DFT results

DFT (PBEsol) gives a sheet of CoCl2 (remark: without LO-TO splitting) a highest phonon wavenumber at q = 0 (without LO–TO splitting) of 265 cm⁻¹. PET-OMat-S (machine-learned potential) gives Co₂NiPt (C2/m) (remark: without LO-TO splitting) a highest phonon wavenumber at q = 0 (without LO–TO splitting) of 261 cm⁻¹. DFT (PBEsol) gives AlNiCu₂ (Fm-3m) (pressurized to 6 GPa) (remark: without LO-TO splitting) a highest phonon wavenumber at q = 0 (without LO–TO splitting) of 330 cm⁻¹. MACE-MPA-0 (machine-learned potential) predicts that LiNa₂SbO₄ (P-6m2) (remark: without LO-TO splitting) has a highest phonon wavenumber at q = 0 (without LO–TO splitting) of 790 cm⁻¹. PET-OMAD-S (machine-learned potential) predicts that GeSnSSe (Pmm2) (remark: without LO-TO splitting) has a highest phonon wavenumber at q = 0 (without LO–TO splitting) of 222 cm⁻¹. PET-OMat-S (machine-learned potential) predicts that Ni₂Th (P6/mmm) (remark: without LO-TO splitting) has a highest phonon wavenumber at q = 0 (without LO–TO splitting) of 224 cm⁻¹. DFT (PBEsol) predicts that InAuBaAs₂ (P3m1) (remark: without LO-TO splitting) has a highest phonon wavenumber at q = 0 (without LO–TO splitting) of 201 cm⁻¹. MACE-MPA-0 (machine-learned potential) predicts that Be5CoO6 (Cm) (remark: not the ground state; without LO-TO splitting) has a highest phonon wavenumber at q = 0 (without LO–TO splitting) of 860 cm⁻¹. PET-OMAD-S (machine-learned potential) gives Hf5Al2C3 (R-3m) (remark: without LO-TO splitting) a highest phonon wavenumber at q = 0 (without LO–TO splitting) of 606 cm⁻¹. PBE+D3(BJ) gives InNaBr₄ (P3m1) (-1.5% [11-20] uniaxial strain, lateral dimensions fixed) (remark: without LO-TO splitting) a highest phonon wavenumber at q = 0 (without LO–TO splitting) of 184 cm⁻¹. DFT (PBE) gives ZrO₂ (I4₁/amd) (lattice fixed to that of TiO₂) (remark: without LO-TO splitting) a highest phonon wavenumber at q = 0 (without LO–TO splitting) of 852 cm⁻¹. In the lab, unstrained ZrO2 (monoclinic, P21/c) shows a highest zone-centre phonon of 757 cm⁻¹ (highest Raman-active mode, Raman spectroscopy). CHGNet 0.3.0 (machine-learned potential) gives Hg₂ZnCdTe₄ (P-42m) (remark: without LO-TO splitting) a highest phonon wavenumber at q = 0 (without LO–TO splitting) of 127 cm⁻¹. DFT (PBE) predicts that PbCaSe₂ (P4/mmm) (remark: without LO-TO splitting) has a highest phonon wavenumber at q = 0 (without LO–TO splitting) of 147 cm⁻¹. PET-OMAD-S (machine-learned potential) gives AlInNSb (P3m1) (remark: without LO-TO splitting) a highest phonon wavenumber at q = 0 (without LO–TO splitting) of 656 cm⁻¹. PET-OMat-S (machine-learned potential) predicts that tetragonal SiS2 (I-42d) (+1.5% biaxial strain in the (001) plane, other dimensions held) (remark: without LO-TO splitting) has a highest phonon wavenumber at q = 0 (without LO–TO splitting) of 522 cm⁻¹. When unstrained SiS2 (bulk chain structure of edge-sharing tetrahedra, Ibam) is measured, the highest zone-centre phonon is 630 cm⁻¹ (Raman). MACE-MPA-0 (machine-learned potential) gives SnZrPb₂O₆ (P4mm) (remark: without LO-TO splitting) a highest phonon wavenumber at q = 0 (without LO–TO splitting) of 683 cm⁻¹. PET-OMat-S (machine-learned potential) gives HfZr3O8 (Pmm2) (+2% biaxial strain in the (010) plane) (remark: without LO-TO splitting) a highest phonon wavenumber at q = 0 (without LO–TO splitting) of 690 cm⁻¹. optB88-vdW gives 2H-WSe2 (P63/mmc) (-3.6% biaxial strain in the (0001) plane, other dimensions held) (remark: without LO-TO splitting) a highest phonon wavenumber at q = 0 (without LO–TO splitting) of 306 cm⁻¹. Measurements on unstrained WSe2 (P63/mmc) find a highest zone-centre phonon of 310 cm⁻¹ (resonant Raman scattering). DFT-LDA predicts that MgZnO2 (P3m1) (remark: without LO-TO splitting) has a highest phonon wavenumber at q = 0 (without LO–TO splitting) of 572 cm⁻¹. CHGNet 0.3.0 (machine-learned potential) predicts that wurtzite GaAs (remark: without LO-TO splitting) has a highest phonon wavenumber at q = 0 (without LO–TO splitting) of 109 cm⁻¹. In experiments on GaAs (P63mc), the highest zone-centre phonon is 267 cm⁻¹ (nanostructure, Raman scattering at room temperature). DFT (PBEsol) gives a free-standing 2D crystal of Al₂ZnO₄ (remark: without LO-TO splitting) a highest phonon wavenumber at q = 0 (without LO–TO splitting) of 951 cm⁻¹. GFN1-xTB (tight binding) gives ordered Ge₀.₇₅Si₀.₂₅ (R3m) (+3.6% [0001]/[11-20] shear strain) (remark: without LO-TO splitting) a highest phonon wavenumber at q = 0 (without LO–TO splitting) of 327 cm⁻¹. MACE-MPA-0 (machine-learned potential) gives Na3As (P63/mmc) (on the lattice of Na3Sb) (remark: without LO-TO splitting) a highest phonon wavenumber at q = 0 (without LO–TO splitting) of 162 cm⁻¹. DFT (PBE) gives β-PbO₂ (P4₂/mnm) (remark: without LO-TO splitting) a highest phonon wavenumber at q = 0 (without LO–TO splitting) of 580 cm⁻¹. In experiments on it, the highest zone-centre phonon is 653 cm⁻¹ (Raman).